Calculations on beta-CuCNS (No. 160) (uniaxially strained by -1.6% along [11-20]) with HSE06 yield a calculated smallest valence-to-conduction band gap at the same k-point of 3.689 eV, a hole conductivity effective mass (directional harmonic mean) of 0.689 mₑ, an E_strained − E_unstrained of 0.413 meV atom⁻¹ and a uniaxial stress (tension positive) of -0.524 GPa. Experimentally, CuCNS (rhombohedral beta-CuCNS, R3m) has a smallest direct gap of 3.84 eV (film, UV-vis absorption).